{"compound": "orthorhombic HfO2 (hafnium oxide)", "space_group": "#31", "method": "PBEsol", "formation energy from the elements [eV atom⁻¹]": -3.53, "experiment": "HfO2 (phase not stated): formation enthalpy -271 kcal/mol (298 K)"}
{"compound": "orthorhombic LaAl3 (lanthanum trialuminide)", "space_group": "#59", "method": "r2SCAN", "formation energy from the elements [eV atom⁻¹]": -0.43, "experiment": "LaAl3 (P63/mmc): formation enthalpy -176 kJ/mol, or -0.456 eV/atom (powder, direct calorimetry)"}